DFT results

compound & space group & case & lab value & functional & remark & magnetization M [μB per atom] \\
\hline
NiO & Fm$\bar{3}$m, No. 225 & - & - & revPBE & in its own antiferromagnetic order & 0.0 \\
V$_{2}$NaO$_{4}$ & C2/c, No. 15 & - & - & r2SCANh & - & 0.4 \\
ferberite (WFeO$_{4}$) & - & - & - & optB86b-vdW & in its own antiferromagnetic order & 0.0 \\
hcp Gd & P63/mmc & - & saturation moment per atom = 7.63 μB (0 K) & HSEsol & - & 7.9 \\
A15 GaCr$_{3}$ & - & - & - & OFR2 & - & 0.0 \\
B2 AlFe & - & - & - & optB86b-vdW & - & 0.3 \\
V & Im-3m & - & - & r2SCANh & - & 0.7 \\
MnPb$_{2}$O$_{4}$ & P$\bar{4}$2$_{1}$c, No. 114 & - & - & SCAN & in its own antiferromagnetic order & 0.0 \\
USi$_{2}$ & I4$_{1}$/amd, No. 141 & - & - & optB88-vdW & in its own antiferromagnetic order & 0.0 \\
Pt & Fm-3m & - & - & revPBE+D3 & - & 0.0 \\
CuFeSe2 & P-42m & - & - & revPBE & in its own antiferromagnetic order & 0.0 \\
rhombohedral TiF3 & R-3c & - & - & HSE06+D3 & - & 0.2 \\
AlB2-type MnB2 & P6/mmm & - & saturation moment per atom = 0.0633 μB (AlB2 type) & HSEsol & in its own antiferromagnetic order & 0.0 \\
FeSO4 & Pnma & - & - & r2SCAN+D4 & in its own antiferromagnetic order & 0.0 \\
CeNaP$_{2}$Se$_{6}$ & P2$_{1}$/c, No. 14 & - & - & LDA & - & 0.1 \\
Cu$_{3}$Ba$_{2}$O$_{4}$Cl$_{2}$ & I4/mmm, No. 139 & - & - & SCAN & - & 0.1 \\
GdIn3 & Pm-3m & - & - & optB86b-vdW & in its own antiferromagnetic order & 0.0 \\
In$_{2}$Eu$_{3}$P$_{4}$ & Pnnm, No. 58 & - & - & rVV10 & - & 2.3 \\
Mn$_{7}$SiO$_{12}$ & I4$_{1}$/acd, No. 142 & - & - & PBEsol & in its own antiferromagnetic order & 0.0 \\
L12 Rh$_{3}$Sc & - & - & - & PBEsol & - & 0.0 \\
BiCu$_{3}$O$_{8}$Se$_{2}$Cl & Pmmn, No. 59 & - & - & B3LYP & - & 0.2 \\
Ga$_{3}$Sc$_{5}$ & P6$_{3}$/mcm, No. 193 & - & - & SCAN & - & 0.1 \\
Ca4GdO(BO3)3 & Cm & - & - & RPBE & in its own antiferromagnetic order & 0.0 \\
orthorhombic MnEuO$_{3}$ & - & - & - & rVV10 & - & 0.6 \\
Fe3Al2Si3O12 & Ia-3d & - & - & HSE06+D3 & D3 may have made this false & 0.2 \\
triclinic WCuO$_{4}$ & - & - & - & rVV10 & in its own antiferromagnetic order & 0.0 \\
kagome-staircase V$_{2}$Ni$_{3}$O$_{8}$ & - & - & - & BEEF-vdW & - & 0.2 \\
CuRb$_{2}$Cl$_{4}$ & Cmce, No. 64 & - & - & PBE+D3 & in its own antiferromagnetic order & 0.0 \\
distorted inverse spinel VCuLiO$_{4}$ & - & - & saturation moment per atom = 0.1643 μB (single crystal, in a saturating field, along c, 1.3 K, pulsed-field magnetisation) & revPBE & it relaxed far from the starting structure; in its own antiferromagnetic order & 0.0 \\
HgCr2S4 & Fd-3m & - & saturation moment per atom = 0.757 μB (spinel, 4 K) & r2SCAN+D3 & D3 may have made this false & 0.9 \\
Co3O4 & Fd-3m & - & - & PBEsol & in its own antiferromagnetic order & 0.0 \\
rock salt TmTe & Fm$\bar{3}$m, No. 225 & 4f in valence & - & r2SCAN & in its own antiferromagnetic order & 0.0 \\